| Formula | Symmetry | Functional | Volume [Å³ per atom] | observed |
|---|---|---|---|---|
| Li4CaZnFe4O10 | Cm | r²SCAN | 12 | - |
| GdZnI5 | P4/n | r²SCAN | 41 | - |
| Ti$_{2}$FeSi$_{2}$ | C2/m, monoclinic | r²SCAN | 14 | - |
| Cu$_{2}$Zn$_{2}$Al$_{4}$Te$_{9}$ | P1, triclinic | r2SCAN+rVV10 | 29 | - |
| BaCrRuH$_{6}$ | P4$_{2}$/mmc, tetragonal | r²SCAN | 14 | - |
| NaPdF$_{4}$ | P2$_{1}$/c, monoclinic | PBE | 14 | - |
| BaLa2ZnS5 | I4/mcm | r²SCAN | 24 | volume 24.20 Å³/atom (diffraction) |
| Ti$_{6}$AlSn | P$\bar{6}$m2, hexagonal | PBE | 17 | - |
| KFeF$_{4}$ | Pm, monoclinic | PBE | 16 | KFeF4 (Pmn21): volume 15.11 Å³/atom (diffraction) |
| UCuPO | P4/nmm, tetragonal | r²SCAN | 15 | volume 14.70 Å³/atom (153 K, diffraction) |
| Li$_{2}$Ni$_{3}$RhO$_{8}$ | C2/m, monoclinic | r2SCAN+U | 10 | - |
| LaAcMo$_{2}$N$_{6}$ | Pm, monoclinic | r2SCAN+D4 | 13 | - |
| Sc2MnSi2 | C2/m | r²SCAN | 17 | - |
| CsVS$_{2}$ | Immm, orthorhombic | r2SCAN+rVV10 | 30 | - |
| YTaO$_{4}$ | I4$_{1}$/amd, tetragonal | PBE | 15 | YTaO4 (P2/c): volume 12.21 Å³/atom (diffraction) |
| TaRuGe | Pnma, orthorhombic | r²SCAN | 15 | - |